Computed values

Task: estimate the r²SCAN result for ZrCoGa in P-62m.
Answer: calculated band gap 0.00 eV

Q: What does HLE17 give for a 2D sheet of dibismuth tritelluride in R3m, #160 (1 ML)?
A: The ionization potential is 6.65 eV.
When Bi2Te3 (R-3m) is measured, the ionisation energy is 5.3 eV (photoemission threshold).

Q: What does HSE06 give for Cd2GeAs4 in Pnma?
A: The formation energy is -0.16 eV/atom.

Q: What does r²SCAN-L give for CrFe2Al in P4/mmm?
A: The magnetic moment is 0.27 μB/atom.
Experiment gives CrFe2Al (Fm-3m) a saturation moment per atom of 0.3952 μB (2 K, SQUID).